DFT (PBE) run on CsCl-type AgLa [Pm-3m] finished: length of lattice vector a = 3.832 Å [experiment: a = 3.78 Å (CsCl type, 298 K)]
HSEsol run on B1 MnO finished: calculated VBM–CBM gap = 2.95 eV [experiment: band gap = 3.9 eV]
r2SCAN+D3 run on monoclinic CuBa2TeO6 [C2/m] (remark: the highest of several in any direction; with HSE06's ε∞) finished: longitudinal optical phonon frequency at the Γ point = 732 cm⁻¹
HSE06 hybrid DFT run on scheelite-type WBaO4 [I41/a], geometry: r2SCAN finished: calculated direct gap E_g^dir = 6.38 eV
MS2 run on zinc-blende GaP [F-43m] finished: length of lattice vector a = 5.459 Å [experiment: a = 5.451 Å (zincblende, 298 K)]
r2SCANh run on CaFe2O4-type In2SrO4, geometry: r2SCAN finished: calculated VBM–CBM gap = 3.37 eV [experiment: band gap = 3.8 eV (orthorhombic, powder, UV-vis diffuse reflectance)]
HSE06+D3 run on graphite (C) [P63/mmc] finished: length of lattice vector a = 2.449 Å, c-axis lattice parameter = 6.761 Å [experiment: a = 2.46, c = 6.708 Å (2H graphite)]
PBEsol, at 300 K with vibrations, on the crystal relaxed again in that run on perovskite TiYO3 [Pnma] finished: volume per atom = 11.4 Å3/atom [experiment: volume = 11.47 Å³/atom (127 K, diffraction)]
B3LYP run on pyrophanite (MnTiO3) [R-3], on the r2SCAN+U structure finished: calculated direct gap E_g^dir = 3.77 eV
revPBE run on Ruddlesden-Popper TiSr2O4 [I4/mmm] (remark: the highest of several in any direction) finished: longitudinal optical phonon frequency at the Γ point = 665 cm⁻¹
optB86b-vdW run on cubic YB6 [Pm-3m] finished: C33 = 455 GPa, C44 = 31.1 GPa, C66 = 31.1 GPa
revPBE run on orthorhombic Mn3B4 [Immm] finished: net magnetic moment μ = 0.31 μB per atom
OFR2 run on L12 Rh3Zr [Pm-3m] finished: length of lattice vector a = 3.916 Å [experiment: a = 3.928 Å (Cu3Au-type, zirconium-rich limit of homogeneity range)]
HSEsol run on Heusler InMnNi2 finished: formation energy per atom = -0.33 eV/atom [experiment: formation enthalpy = -97.99 kJ/mol (298 K, direct reaction calorimetry)]
revPBE+D3 run on calcite CaCO3 [R-3c] finished: C33 = 80.1 GPa, C44 = 33.6 GPa, C66 = 45.3 GPa [experiment: C33 = 80.1 GPa (calcite, single crystal, 298 K), C44 = 34.2 GPa (calcite, single crystal, 298 K), C66 = 46 GPa (Brillouin scattering)]
BLYP run on rhombohedral Na3Li(SO4)2·6H2O [R3c] finished: formation energy per atom = -1.33 eV/atom
BLYP run on L12 Pt3Y finished: volume per atom = 18.6 Å3/atom [experiment: volume = 16.84 Å³/atom (diffraction)]
DFT (PBE) run on hexagonal VSi2 finished: net magnetic moment μ = 0.00 μB per atom
PET-MAD, harmonic, on a structure that the potential relaxed and DFT didn't run on calomel (HgCl) (remark: without LO-TO splitting) finished: maximum zone-center phonon frequency (no LO-TO splitting) = 268 cm⁻¹ [experiment: highest zone-centre phonon = 270 cm⁻¹ (A1g symmetric Hg-Cl stretch, Raman)]
MS2 run on cubic BAs finished: zone-centre transverse optical phonon frequency = 717 cm⁻¹ [experiment: zone-centre TO phonon = 704 cm⁻¹ (zincblende, 11B-dominated mode in natural-isotope BAs, no LO-TO splitting observed, Raman spectroscopy)]
r2SCAN+D3 run on Si finished: frequency of the highest optical mode at Γ with LO–TO splitting = 524 cm⁻¹ [experiment: zone-centre LO phonon = 15.69 THz (diamond)]
DFT-LDA run on cubic Eu [Im-3m] (remark: in its own antiferromagnetic order) finished: net magnetic moment μ = 0.00 μB per atom
HSE06, corrected for spin-orbit coupling run on rhombohedral Sn2Na3ClF6 [R-3c] finished: formation energy per atom = -2.44 eV/atom
r2SCAN meta-GGA run on L12 Ni3Si finished: C33 = 349 GPa, C44 = 150 GPa, C66 = 150 GPa
rev-vdW-DF2 run on B2 LuIr [Pm-3m] finished: net magnetic moment μ = 0.00 μB per atom
OFR2 run on C15 Laves phase V2Ta finished: formation energy per atom = -0.11 eV/atom
r2SCAN+D3 run on monoclinic Cu4KAsS4 [P21] finished: volume per atom = 18.8 Å3/atom [experiment: volume = 19.65 Å³/atom (293 K, diffraction)]
BEEF-vdW run on portlandite (CaO2H2) finished: calculated direct gap E_g^dir = 4.23 eV
PET-OMat (a learned potential that was trained on PBE), at its own relaxed structure and not DFT's run on LiF finished: formation energy per atom = -2.96 eV/atom [experiment: formation enthalpy = -613.4 kJ/mol, or -3.179 eV/atom (298 K)]
G0W0@r2SCAN run on orthorhombic SnGaKSe4 [I222], using the r2SCAN-rVV10 relaxed structure finished: calculated direct gap E_g^dir = 3.30 eV [experiment: SnGaKSe4 (γ, cubic, Pa-3): band gap = 2.1 eV]
r2SCAN meta-GGA run on AuBe5-type Ni5Zr finished: formation energy per atom = -0.30 eV/atom [experiment: formation enthalpy = -210 kJ/mol]
PBE+D3 run on FeB-type HfSi [Pnma] finished: length of lattice vector a = 6.825 Å, unit-cell parameter b = 3.750 Å, c-axis lattice parameter = 5.203 Å [experiment: a = 6.889, b = 3.772, c = 5.223 Å (diffraction, on the paper's own axes)]